Computed values

Formula; Symmetry; System; Theory; Volume [Å³/atom]; measured
simple cubic bismuth; -; -; GGA-PBE; 35.2; Bi (R-3m): volume = 35.39 Å³/atom (diffraction)
δ-HAlO₂; Pnnm, #58; -; PBE+D3(BJ); 7.0; HAlO2 (Pnma): volume = 7.38 Å³/atom (diffraction)
B2 RuTi; Pm3̄m, #221; -; PET-OMAD-S (machine-learned potential); 14.1; volume = 14.42 Å³/atom (diffraction)
beta-mercury sulfide; -; -; PET-OMat-S+D3(BJ) (machine-learned potential); 25.9; volume = 25.05 Å³/atom (diffraction)
Cu₂ScGaO₄; P3̄m1, #164; -; DFT-LDA; 11.5; -
GeSSe; P2/m, #10; -; PBE+D3(BJ); 20.9; -
hcp rhenium; P6₃/mmc, #194; -; rev-vdW-DF2; 14.7; volume = 14.71 Å³/atom (diffraction)
Ba2ScNbO6; P4/mmm; -; r2SCAN meta-GGA; 14.1; -
H2NiSO5; C2/c; +1% uniaxial strain along [001]; GGA-PBE; 9.9; unstrained H2NiSO5 (C2/c): volume = 9.49 Å³/atom (113 K, diffraction)
HfZr₂NbSi₄; Pmm2, #25; -; PET-OMat-S (machine-learned potential); 17.6; -
ZrTiSi2; P21/m; -; PET-MAD-S 1.6 (machine-learned potential); 16.3; -
MgZn4O5; I-4m2; -; MACE-MPA-0 (machine-learned potential); 12.4; -
ordered RuGe₀.₇₅Si₀.₂₅; R3, #146; -; LAK; 14.5; -
AuCu5I6; P3m1; -; GFN1-xTB (tight binding); 30.6; -
FeTaS4; P-6m2; +1.5% biaxial strain in the (0001) plane; rev-vdW-DF2; 18.1; -
18R-zinc sulfide; -; uniaxial [0001] strain of -1%; GGA-PBEsol; 19.1; unstrained ZnS (16-layer polytype, P63mc): volume = 19.78 Å³/atom (diffraction)
ordered Hf₀.₉Zr₀.₁; P6̄m2, #187; -; AM05; 21.8; -
orthorhombic niobium oxyphosphate; Pnma, #62; uniaxial [100] strain of +2%; PET-OMat-S+D3(BJ) (machine-learned potential); 15.1; unstrained NbPO5 (Pnma): volume = 14.25 Å³/atom (diffraction)
Mo₂Al₂Cu; I4mm, #107; -; GGA-PBE; 14.7; -
ordered SnS₀.₅Se₀.₅; Pmm2, #25; -; GGA-PBE; 26.8; -
SrAl₂ZrO₆; P4/mmm, #123; at a pressure of 2 GPa; r2SCAN meta-GGA; 9.9; -
ordered InAs₀.₇₅Sb₀.₂₅; Cm, #8; uniaxial [100] strain of +1.6%; PET-OMAD-S+D3(BJ) (machine-learned potential); 29.0; -
Ni₅FeSn₂; Amm2, #38; at a pressure of 15 GPa; GGA-PBEsol; 11.8; -
ordered TiTa₀.₅Nb₀.₅Ru₂; P4/mmm, #123; uniaxial [110] strain of -2%; GGA-PBE; 15.2; -
Pt₆Ge₂Si; P6̄, #174; (112̄0) plane strained biaxially by -0.8%; GGA-PBEsol; 14.9; -
In₂AlAs₃; Cc, #9; -; MACE-MPA-0+D3(BJ) (machine-learned potential); 26.5; -
wurtzite SiGe; P63mc; +3.6% biaxial strain in the (0001) plane; MS2; 22.7; -
Ti₂SiO₆; C2, #5; uniaxial [001] strain of -3%; rigid-ion Morse (force field); 16.1; -
Ba₂H₃NO₆; P6̄2m, #189; uniaxial [0001] strain of +2%; PBE+D3(BJ); 13.6; unstrained Ba2H3NO6 (P-62m): volume = 13.09 Å³/atom (150 K, diffraction)
Mn₆AlBSb; P6̄, #174; -; GGA-PBEsol; 12.1; -
cubic lithium antimonide; -; -; GGA-PBE; 17.6; volume = 17.64 Å³/atom (diffraction)
InAlP2; P-4m2; +0.8% uniaxial strain along [001]; GFN1-xTB (tight binding); 23.8; -